* MnFe6Co (P4/mmm), +1.5% uniaxial strain along [001]: PBEsol cell parameter a 3.918 Å, unit-cell edge length c 5.668 Å, density 8.568 g/cm^3, average nearest-neighbour interatomic distance 2.415 Å, shortest bond length from Co to its first coordination sphere 2.423 Å, longest Co–X distance (X = first-shell neighbor) 2.423 Å
* GaAlN2 (Cm): r2SCAN cell parameter a 11.55 Å, b 3.146 Å, unit-cell edge length c 7.457 Å, density 4.747 g/cm^3, average nearest-neighbour interatomic distance 1.902 Å, lattice angle β of the conventional cell 105.0 °
* Ag2CeN2 (P-3m1), +2.4% biaxial strain in the (0001) plane: r2SCAN cell parameter a 3.717 Å, unit-cell edge length c 6.395 Å, density 8.329 g/cm^3, average nearest-neighbour interatomic distance 2.440 Å, shortest bond length from N to its first coordination sphere 2.429 Å, longest N–X distance (X = first-shell neighbor) 2.455 Å
* LaRu₁₂B₆ (No. 166): r2SCAN cell parameter a 10.06 Å, unit-cell edge length c 8.124 Å, density 9.916 g/cm^3, average nearest-neighbour interatomic distance 2.248 Å
* L12 VRh₃, ε_biax = +1.6% in the (111) plane: r2SCAN cell parameter a 3.809 Å, density 10.81 g/cm^3, average nearest-neighbour interatomic distance 2.672 Å, shortest bond length from V to its first coordination sphere 2.672 Å, longest V–X distance (X = first-shell neighbor) 2.715 Å, εzz (z normal to the (111) plane) -0.792 % [measured: unstrained VRh3 (L1_2, Pm-3m): a = 3.795 Å]
* titanium dioxide(B), uniaxial strain ∥ [100]: -1%: r2SCAN cell parameter a 12.09 Å, b 3.757 Å, unit-cell edge length c 6.571 Å, density 3.712 g/cm^3, average nearest-neighbour interatomic distance 1.856 Å, shortest bond length from O to its first coordination sphere 1.770 Å [measured: TiO2 (C2/m): a = 12.179, b = 3.741, c = 6.525 Å (powder, diffraction, on the paper's own axes); unstrained TiO2 (TiO2(B), monoclinic, C2/m): density 3.73 g/cm³]
* Hf₂CoSi₂ (No. 12), ε_biax = +3% in the (001) plane: r2SCAN cell parameter a 10.04 Å, b 3.959 Å, unit-cell edge length c 9.250 Å, density 9.823 g/cm^3, average nearest-neighbour interatomic distance 2.455 Å, shortest bond length from Hf to its first coordination sphere 2.671 Å
* CH₇P₇O₄ (No. 7): HSE06+D3 cell parameter a 3.755 Å, b 8.754 Å, unit-cell edge length c 17.23 Å, density 1.774 g/cm^3, average nearest-neighbour interatomic distance 1.480 Å, lattice angle β of the conventional cell 97.48 °
* CsAu₂P (No. 141): r2SCAN cell parameter a 8.230 Å, unit-cell edge length c 8.551 Å, density 6.397 g/cm^3, average nearest-neighbour interatomic distance 2.691 Å
* Ge2SeTe, sheet: PBEsol cell parameter a 4.053 Å, b 4.187 Å, average nearest-neighbour interatomic distance 2.595 Å, thickness d from the bottommost to the topmost atom 2.841 Å
* β-bismuth niobate, ε_biax = +1% in the (010) plane: r2SCAN cell parameter a 5.603 Å, b 7.617 Å, unit-cell edge length c 8.021 Å, density 7.288 g/cm^3, average nearest-neighbour interatomic distance 1.977 Å, shortest bond length from O to its first coordination sphere 1.834 Å [measured: BiNbO4 (P-1): a = 7.61, b = 5.536, c = 7.919 Å (powder X-ray diffraction, on the paper's own axes); unstrained BiNbO4 (phase not stated): density 7.297 g/cm³ (from XRD lattice parameters)]
* Co2Pt (Cmcm), -1.2% uniaxial strain along [100]: PBEsol cell parameter a 7.760 Å, b 4.478 Å, unit-cell edge length c 4.160 Å, density 14.38 g/cm^3, average nearest-neighbour interatomic distance 2.525 Å, shortest bond length from Co to its first coordination sphere 2.518 Å
* NaNbS₂ (No. 187), ε_biax = -3% in the (0001) plane: HSE06 cell parameter a 3.283 Å, unit-cell edge length c 7.256 Å, density 4.413 g/cm^3, average nearest-neighbour interatomic distance 2.548 Å, shortest bond length from S to its first coordination sphere 2.466 Å, longest S–X distance (X = first-shell neighbor) 2.466 Å
* Cr₂B₃ (No. 63), uniaxial strain ∥ [010]: +0.5%: r2SCAN cell parameter a 2.909 Å, b 18.20 Å, unit-cell edge length c 2.933 Å, density 5.833 g/cm^3, average nearest-neighbour interatomic distance 1.909 Å, shortest bond length from B to its first coordination sphere 1.702 Å [measured: Cr2B3 (Cmcm): a = 3.026, b = 18.115, c = 2.954 Å (diffraction, on the paper's own axes); unstrained Cr2B3 (Cmcm): density 5.6 g/cm³ (theoretical density)]
* Sc₂Ag₂Cu₂InSn (No. 115): r2SCAN (remark: doubtful: the k-mesh, or the interpolation on it, may be too coarse) cell parameter a 4.669 Å, unit-cell edge length c 6.511 Å
* C₁₈H₁₄O₂S₂ (No. 2), external pressure of 1 GPa: r²SCAN+D3(BJ) cell parameter a 3.689 Å, b 9.680 Å, unit-cell edge length c 10.39 Å, density 1.577 g/cm^3, average nearest-neighbour interatomic distance 1.165 Å, shortest bond length from S to its first coordination sphere 1.722 Å